With r2SCANh, we obtain for rhombohedral BiAlO3 in R3c a static dielectric constant of 44.2. In experiments on it, the static permittivity is 94.2 (rhombohedral, ceramic, 298 K). With HSE06 with spin-orbit coupling where it matters, at 300 K, we obtain for MoSiN4 in P-6m2 a density-of-states mass of the holes in HSE06 of 0.51 mₑ. With DFT-HSE06, we obtain for LiBeTaO4 in Pnma a formation energy of -2.77 eV per atom. Calculations on Sm4Cu3MoO12 in P2_1/m with r2SCAN+U yield a density of 6.59 g/cm³ and an energy above competing phases of 26 meV/atom. Calculations on NaNi4O5 in R-3m with DFT-r2SCAN yield a largest atomic moment of 1.56 μB, a magnetisation of 0.00 T, a size of the spin polarisation at Fermi level of 0.00 % and a lead of parallel spins over the best other order of -57 meV per magnetic atom. With r2SCAN+U, we obtain for LiCo4GaO8 in P6_3mc a share of the heat-carrying phonons' scattering that is by four-phonon collisions at 300 K by the Boltzmann equation in r2SCAN+U of 1.7 %. Calculations on Rb2KAg3P2 in R-3m with DFT-HSE06 yield a calculated least direct gap of 2.02 eV and a calculated band gap with spin-orbit coupling of 1.99 eV. With HSE06+D3, we obtain for CsCl3 in Pnma a net magnetic moment of 0.00 μB per atom. Calculations on Rb2GeI2Cl2 in Cmcm with a learned potential, harmonic, on a structure that the potential relaxed and DFT didn't yield a lowest optical phonon at Γ (negative if imaginary) by a learned potential of 13 cm⁻¹, a highest phonon at Γ without the LO shift by a learned potential of 203 cm⁻¹, a lowest phonon among the waves that double the cell (negative if imaginary) by a learned potential of 9 cm⁻¹, a most imaginary phonon (negative, or 0 if there is none) by a learned potential of 0 cm⁻¹, a top of the phonon spectrum by a learned potential of 301 cm⁻¹ and a mean phonon frequency by a learned potential of 91 cm⁻¹. Calculations on InTiNb2O6 in P63/mcm with DFT-r2SCAN yield a spin polarisation of the current, negative for the minority spin of 0.00 %, a lowest plasma frequency of any direction of 0.50 eV, a highest plasma frequency of any direction of 2.76 eV, a resistivity times mean free path of 27.7 10⁻¹⁶ Ω m², a resistivity times mean free path, along the best axis of 18.8 10⁻¹⁶ Ω m² and a resistivity times mean free path, along the worst axis of 547.0 10⁻¹⁶ Ω m². Calculations on TbOs4B4 in P4_2/n with r2SCAN+rVV10 yield a highest plasma frequency of 2.10 eV and a ratio of the highest to the middle plasma frequency of 1.0. Calculations on lutetium manganite in Pnma with r2SCAN+U yield a largest atomic moment of 3.34 μB, a magnetisation of 0.85 T and a lead of parallel spins over the best other order of 4 meV per magnetic atom. When LuMnO3 (Pnma) is measured, the ordered moment is 3.37 μB (for Mn, 8 K, neutron powder diffraction). With DFT-r2SCAN, we obtain for HfVSi in P4/nmm a spin polarisation of the current, negative for the minority spin of 0.00 %, a lowest plasma frequency of any direction of 2.83 eV, a highest plasma frequency of any direction of 4.23 eV, a resistivity times mean free path of 16.9 10⁻¹⁶ Ω m², a resistivity times mean free path, along the best axis of 13.9 10⁻¹⁶ Ω m² and a resistivity times mean free path, along the worst axis of 29.4 10⁻¹⁶ Ω m². With DFT-r2SCAN, we obtain for SrPtGe in P2_13 a net magnetic moment of 0.00 μB per atom. With DFT-HSE06, we obtain for Cs4CuCdSnAs in Pmma a calculated least direct gap of 0.90 eV and a calculated band gap with spin-orbit coupling of 0.91 eV. With DFT-r2SCAN, we obtain for MgAl2Ta2O9 in Cc a shear modulus of 101 GPa and a Young's modulus of 256 GPa. With r2SCAN+rVV10, we obtain for Ga15P5Se11 in Cm an energy above competing phases of 30 meV/atom. With DFT-r2SCAN, we obtain for orthorhombic dibarium silicate in Pnma (remark: without LO-TO splitting) a highest zone-center phonon frequency of 933 cm⁻¹. As measured, Ba2SiO4 (Pnma) has a highest zone-centre phonon of 910 cm⁻¹ (powder, Raman). With r2SCAN+rVV10, we obtain for BaPbV2O7 in Pc a shear modulus of 22 GPa and a Young's modulus of 57 GPa. With DFT-r2SCAN, we obtain for ZrNiH3 in Cmcm a spin polarisation of the current, negative for the minority spin of 0.00 %, a lowest plasma frequency of any direction of 3.47 eV, a highest plasma frequency of any direction of 4.38 eV, a resistivity times mean free path of 14.4 10⁻¹⁶ Ω m², a resistivity times mean free path, along the best axis of 11.9 10⁻¹⁶ Ω m² and a resistivity times mean free path, along the worst axis of 17.8 10⁻¹⁶ Ω m². With r2SCAN+rVV10, we obtain for AgAuHg in P3m1 (wavelength: 633, thickness: 10) a least plasma energy over polarisations of 7.68 eV, a ratio of the second-greatest to the greatest of the three principal plasma energies of 0.98, a reflectance at 633 nm of 85 %, a plasmonic quality −ε1/ε2 at 633 nm of 2.35, a lightness L* of 91 and a redness a* of 2. With DFT-r2SCAN, we obtain for inverse spinel magnesium aluminium oxide in P4_122 a density of 3.64 g/cm³, an energy above competing phases of 20 meV/atom and a cohesive energy of 6.13 eV/atom. Measurements on MgAl2O4 (Fd-3m) find a cohesive energy of 6.101 eV per atom. Measurements on MgAl2O4 (spinel, Fd-3m) find a density of 3.578 g/cm³ (71.7 wt% Al2O3). Calculations on CaAs2O6 in P-31m with DD-RSH-CAM with spin-orbit coupling yield a calculated excess of the least direct gap over the band gap by DD-RSH-CAM of 0.26 eV. With DFT-r2SCAN, we obtain for indium(II) sulfide in I4/mcm a volume of 25.6 Å³ per atom. When InS (Pnnm) is measured, the volume is 23.29 Å³/atom (diffraction).